Q: What does DFT-PBE give for stannite CZTSe?
A: The lattice constant a is 5.764 Å and the lattice parameter c is 11.520 Å.
Experimentally, it has a = 5.688, c = 11.338 Å (diffraction).

Task: estimate the DFT (LDA) result for Na2Zn3(SeO3)4 (C2/c).
Answer: heat of formation -1.43 eV per atom